{"formula": "silica", "sg": "I4_1/amd", "expt.": "SiO2 (phase not stated): density = 2.66 g/cm³ (298 K)", "xc": "DFT (PBEsol)", "unit-cell parameter a [Å]": 3.501, "lattice constant c [Å]": 8.471, "ρ [g/cc]": 3.844, "⟨dNN⟩ [Å]": 1.766, "shortest bond length from Si to its first coordination sphere [Å]": 1.766, "d_max from Si to its first coordination shell [Å]": 1.785}
{"formula": "smithsonite (zinc carbonate)", "case": "at a pressure of 15 GPa", "xc": "optB88-vdW", "electron band mass [mₑ]": 0.76}
{"formula": "cubic rhenium trioxide", "expt.": "volume = 13.02 Å³/atom (diffraction)", "xc": "PET-OMat-S (machine-learned potential)", "volume [Å^3/atom]": 14}
{"formula": "FeBrCl", "case": "freestanding sheet, at the lattice parameters of CuBrCl", "xc": "DFT (PBEsol)", "frequency of the lowest Γ-point optical mode (negative values denote imaginary frequencies) [cm^-1]": -67.68}
{"formula": "Ba2RuNbO6", "sg": "P4/mmm", "case": "+2% biaxial strain in the (001) plane", "xc": "r2SCAN meta-GGA", "net magnetization [μB/atom]": 0.1}
{"formula": "AlW", "sg": "Cmmm", "xc": "DFT (PBEsol)", "volume [Å^3/atom]": 15}
{"formula": "In2Cu3Ag3", "sg": "Pmm2", "xc": "DFT (PBEsol)", "unit-cell parameter a [Å]": 2.912, "lattice parameter b [Å]": 8.519, "lattice constant c [Å]": 5.332, "ρ [g/cc]": 9.337, "⟨dNN⟩ [Å]": 2.658, "shortest bond length from Ag to its first coordination sphere [Å]": 2.605}
{"formula": "Pb2SnTiO6", "sg": "Pm", "xc": "PBEsol+U", "calculated lowest direct bandgap [eV]": 2.288}
{"formula": "GeZrBi2Br2", "case": "freestanding sheet, at the lattice parameters of HfZrBi2Br2", "xc": "vdW-DF-cx", "electron work function [eV]": 4.3}
{"formula": "wurtzite AlN", "sg": "P63mc", "case": "-2% uniaxial strain along [0001]", "xc": "GLLB-SC", "electron band mass [mₑ]": 0.32}
{"formula": "NbInSr2O6", "sg": "P4/mmm", "xc": "HSE06@PBE", "calculated VBM–CBM gap [eV]": 2.0}
{"formula": "ReMoSe4", "case": "freestanding sheet", "xc": "r2SCAN meta-GGA", "electron work function [eV]": 4.4}
{"formula": "SnCdPAs", "sg": "R3m", "xc": "PET-OMat-S (machine-learned potential)", "ΔHf [eV per atom]": -0.1}
{"formula": "cadmium tetraphosphide", "sg": "P2_1/c", "xc": "DFT (PBEsol)", "shortest bond length from P to its first coordination sphere [Å]": 2.186, "d_max from P to its first coordination shell [Å]": 2.268}
{"formula": "BiSbSe2Te", "sg": "R3m", "case": "biaxial ε∥ = -1.2%, (0001) plane", "xc": "PBE+D3(BJ)", "frequency of the lowest Γ-point optical mode (negative values denote imaginary frequencies) [cm^-1]": 51.00}
{"formula": "LaMn3In6", "sg": "P21/m", "xc": "DFT (PBE)", "volume [Å^3/atom]": 22}
{"formula": "ordered NiS0.5Te0.5", "sg": "R3m", "xc": "DFT-LDA", "electronic density of states near the Fermi level (within about 0.2 eV) [states/eV per atom]": 0.577, "Fermi velocity averaged over the Fermi surface [10⁵ m/s]": 5.077}
{"formula": "Mn3TiO6", "sg": "R3", "xc": "PBE+rVV10L", "net magnetization [μB/atom]": 0.3}
{"formula": "AlBiO3", "sg": "P6_3/mmc", "xc": "DFT (PBEsol)", "volume [Å^3/atom]": 13}
{"formula": "zinc blende Si0.5Ge0.5", "sg": "F-43m", "case": "biaxial ε∥ = +0.75%, (001) plane", "xc": "HSE06 hybrid DFT", "calculated lowest direct bandgap [eV]": 2.016}
{"formula": "Ti2NbHfO8", "sg": "Cm", "case": "biaxial ε∥ = -0.75%, (001) plane", "xc": "DFT (PBE)", "volume [Å^3/atom]": 13}
{"formula": "SiS2-type beryllium bromide", "case": "-1.2% strain applied along the [001] axis", "xc": "PBE+D3(BJ)", "strain energy per atom [meV atom⁻¹]": 0.627, "uniaxial stress (+ tensile, − compressive) [GPa]": -0.566}
{"formula": "HfSSe", "sg": "P2/m", "case": "-1% uniaxial strain along [001]", "xc": "PET-OMat-S+D3(BJ) (machine-learned potential)", "remark": "without LO-TO splitting", "highest-frequency Γ mode without LO–TO splitting [cm^-1]": 312}
{"formula": "orthorhombic calcium chloride", "sg": "Pnnm", "case": "biaxial ε∥ = +1%, (100) plane", "expt.": "unstrained CaCl2 (Pnnm): band gap = 10.5 eV (single crystal, XPS and quantum yield)", "xc": "DFT (PBEsol)", "calculated VBM–CBM gap [eV]": 5.4}
{"formula": "ReW3O12", "sg": "Pmm2", "xc": "DFT (PBEsol)", "ρ [g/cc]": 7.067, "⟨dNN⟩ [Å]": 1.825, "unit-cell parameter a [Å]": 5.324, "lattice parameter b [Å]": 10.65, "lattice constant c [Å]": 3.852, "mean distance d_avg of the 5 nearest atoms from the Re site [Å]": 1.841}
{"formula": "rhombohedral double perovskite TaBiBa2O6", "case": "biaxial ε∥ = +3%, (10-10) plane", "xc": "DFT (PBEsol)", "strain energy per atom [meV atom⁻¹]": 11.21, "mean in-plane stress σ∥ (positive = tensile) [GPa]": 5.079}
{"formula": "Al2YScN4", "sg": "P2/m", "xc": "DFT (PBEsol)", "remark": "doubtful", "static εr": 37}
{"formula": "Na5In3O4", "sg": "Pmm2", "xc": "r2SCAN meta-GGA", "d_max from In to its first coordination shell [Å]": 2.261}
{"formula": "manganese nickel nitride", "sg": "P-4m2", "case": "biaxial ε∥ = -1.2%, (001) plane", "expt.": "unstrained Mn3NiN (Pm-3m): volume = 11.74 Å³/atom (diffraction)", "xc": "DFT (PBEsol)", "volume [Å^3/atom]": 10}
{"formula": "NiCo2V3Si3", "sg": "P3m1", "case": "+0.8% strain applied along the [1-100] axis", "xc": "r2SCAN meta-GGA", "calculated VBM–CBM gap [eV]": 0.0}
{"formula": "GaSc5N6", "sg": "P4/mmm", "xc": "DFT (PBEsol)", "ΔHf [eV per atom]": -1.7}
{"formula": "ScNbMo2Fe2", "sg": "Imm2", "case": "-0.5% uniaxial strain along [010]", "xc": "PW91", "electronic density of states near the Fermi level (within about 0.2 eV) [states/eV per atom]": 1.121, "strain energy per atom [meV atom⁻¹]": 0.307, "uniaxial stress (+ tensile, − compressive) [GPa]": -1.134}